First-principles data

| Compound | Space group | System | Method | Remark | Theoretical band gap [eV] | lab value |
|---|---|---|---|---|---|---|
| BaRuIrAs2 | - | (100) film, ~8 Å thick, outermost Ru replaced by Cu | HSE | - | 0.0 | - |
| MgCd3Cu6Ga2 | P3m1 | - | HSE | - | 0.0 | - |
| SrNi4Sn2 | - | (101) film, about 8 Å thick, with Pt for the outermost Ni | HSE | - | 0.0 | - |
| TaMnCo2(110) | Fm-3m | 4.2 Å thin film | r²SCAN | - | 0.0 | - |
| Ca2Cu3Zn(10-10) | P6_3/mmc | 4.6 Å thin film | GGA-PBEsol | - | 0.0 | - |
| MgCd2SSe2(100) | Immm | 7.8 Å thin film | r²SCAN | - | 0.8 | - |
| Sc2InS | - | (11-20) film, ≈9-Å-thick layer with the outermost S substituted by Se, indices in the ordered crystal's lattice basis | r²SCAN | - | 0.0 | - |
| Li2MgZrSe4 | P2/m | - | HSE | - | 1.3 | - |
| AuCoS2(010) | P2/c | 13.2 Å thin film | r2SCAN+rVV10 | - | 0.0 | - |
| PtSiS | Pca2_1 | - | r²SCAN | - | 1.4 | - |
| MgPdF4(010) | Cmmm | 13.3 Å thin film | PBEsol+DMFT | - | 4.0 | - |
| In4NP3(11-20) | P3m1 | 8.0 Å thin film | HSE | - | 1.6 | - |
| Sn3GeSi2(010) | Cm | d_slab = 6.4 Å, hydrogen termination | HISS | - | 2.2 | - |
| Zr | Fm-3m | - | GGA-PBEsol | - | 0.0 | Zr (phase not stated): band gap 0 eV (a metal, no gap) |
| Sr2Sc2O5(010) | C2/m | 4.1 Å thin film | GGA-PBEsol | - | 2.8 | - |
| Cu4ZnCdSi2S4Se4 | P1 | - | B3LYP | - | 2.3 | - |
| Fe2CoPt(100) | I-4m2 | 7.2 Å thin film | HSE | - | 0.0 | - |
| Mn2Fe3Pt2Ni3(110) | P4mm | 3.7 Å thin film | HSE | not the ground state | 0.0 | - |
| Be2ZnHgS4 | Pm | - | v2-sregTM | - | 1.9 | - |
| Fe5Co3PtNi(110) | P4mm | 7.7 Å thin film | GGA-PBEsol | - | 0.0 | - |
| LaPdSb2 | - | (100) film, ~9 Å thick, outermost Sb replaced by As | HSE | - | 0.0 | - |
| PtNiS4 | P-1 | - | HISS | - | 0.0 | - |
| YbGa | Pm-3m | - | r2SCAN+D3(BJ) | 4f levels left out | 0.0 | - |
| MnSe | P63mc | (10-10) surface, 3.6 Å film | PBEsol+DMFT | not the ground state | 2.8 | MnSe (P63mc): band gap 3.5 eV (nanostructure, optical gap) |